DFT results

With isotropic Eliashberg theory in PBEsol, we obtain for InTa5Zr2 (P4/mmm) an isotropic Migdal–Eliashberg critical temperature of 8.2 K.

With r²SCAN with independent particles and HSE06's gap, where absorption reaches 1 per μm, we obtain for HfZrO2Se2 (P4mm) (remark: 0.37 eV above the gap) an absorption onset (α = 1 μm⁻¹) of 2.59 eV.

With DFT (r2SCAN), we obtain for P2Zn (P43212) a computed bandgap energy of 0.22 eV. When P2Zn (black modification (type 2), P21/c) is measured, the band gap is 1.6 eV (single crystal, 2 K, from D exciton series, E perpendicular to c).

Calculations on Ba8CdO18Te3 (P21/c) with DFT (r2SCAN) yield a ΔHf of -2.38 eV/atom.

With r²SCAN+rVV10, we obtain for Tl2Po2O5 (I-4m2) a min. optical phonon freq. (Γ point) of -27 cm^-1 and a highest zone-centre phonon wavenumber with the longitudinal-optical (LO) correction of 670 cm^-1.

Calculations on Br2Ge3Se2 (P21) with r²SCAN+rVV10 yield a ΔHf of -0.33 eV/atom.

With DFT (r2SCAN), we obtain for hexagonal tungsten bronze O9RbW3 (P6/mmm) an rms Fermi velocity of 8.04 10⁵ m/s.

With DFT (r2SCAN), we obtain for CoF3 (R-3c) a maximum local moment m_max of 3.01 μ_B and a saturation magnetisation μ_0M_s of 0.00 T. Experiment gives it an ordered moment of 4.4 μB (rhombohedral VF3 type, for Co, neutron diffraction).

Calculations on B3Li (I4/mcm) with hybrid DFT (HSE06) yield a computed Eg^dir of 1.43 eV.

Calculations on CuLi2Si2 (I41/amd) with PBEsol with the coupling to phonons yield an electronic specific heat coefficient γ of 3.45 mJ/(mol K²).

Calculations on CoLiO2 (R3m) with r²SCAN+U (remark: without LO-TO splitting) yield a highest-frequency Γ mode without LO–TO splitting of 622 cm^-1. Experimentally, CoLiO2 (rhombohedral layered, R-3m) has a highest zone-centre phonon of 595 cm⁻¹ (Raman spectroscopy).

Calculations on tetragonal BiOI (P4/nmm) with DFT (r2SCAN) yield a crystal density of 7.58 g cm⁻³, a formation energy ΔEcp relative to the most competing phases of -26 meV/atom and a cohesive energy of the solid of 3.17 eV/atom. When BiOI (P4/nmm) is measured, the density is 7.92 g/cm³ (tetragonal, 298 K).

With DFT (PBEsol), we obtain for Ca4Li3N4Rh (Cmmm) a ρph(300 K) along the most conductive axis of 4.10 uOhm cm, a ρ_max/ρ_min over crystal directions of 67.95, a phonon-limited electrical resistivity at 77 K from the Ziman formula of 1.02 uOhm cm, a temperature coefficient of resistivity (TCR) due to electron-phonon scattering at room temperature of 0.462 % per K, a Drude relaxation time at room temperature of 48.6 fs and a ħω_p (PBEsol) of 2.93 eV.

With DFT (r2SCAN), we obtain for AsO5V (Pnma) a crystal density of 3.77 g cm⁻³, a formation energy ΔEcp relative to the most competing phases of -18 meV/atom and a cohesive energy of the solid of 4.97 eV/atom.

Calculations on ILaO4 (Cc) with r²SCAN+D4 yield a magnetic moment of 0.00 μB per atom.

Calculations on Na2Ca2Br3Cl3 (P1) with DFT (r2SCAN) yield a magnetic moment of 0.00 μB per atom.

With DFT (r2SCAN), we obtain for AlLaSn2 (Cmcm) a 300 K resistivity of 8-nm-wide square nanowires calculated with the r²SCAN functional of 26.6 uOhm cm.

Calculations on BaS4Ta2 (Pmc21) with DFT (r2SCAN) yield a crystal density of 6.72 g cm⁻³ and a cohesive energy of the solid of 5.84 eV/atom.

With DFT (r2SCAN), we obtain for Li6NS (P-3m1) an average volume per atom of 15.3 Å³/atom.

Calculations on Lu4CuTe8 (Pm) with r²SCAN+rVV10 yield a computed bandgap energy of 0.00 eV.

With r²SCAN+rVV10, we obtain for chalcopyrite In0.5Al0.5As (remark: without LO-TO splitting) a highest-frequency Γ mode without LO–TO splitting of 359 cm^-1.

With r²SCAN+rVV10, we obtain for defect chalcopyrite CdGa2Se4 a magnetic moment of 0.00 μB per atom.

With hybrid DFT (HSE06), we obtain for CuNaTe (P4/nmm) a ΔHf of -0.66 eV/atom.

Calculations on RbGeBr3 (R3m) with r²SCAN+rVV10 yield a highest hole effective mass in any crystal direction of 0.12 mₑ, a splitting between the top two valence bands at the VBM of 2.42 eV, a smallest splitting between the lowest and next conduction bands near the conduction band minimum of 0.05 eV, a minimum splitting between the top two valence bands near the VBM of 2.32 eV, an energy separation between the CBM and the opposite-spin conduction band edge of 0.00 eV and an energy separation between the VBM and the opposite-spin valence band edge of 0.00 eV.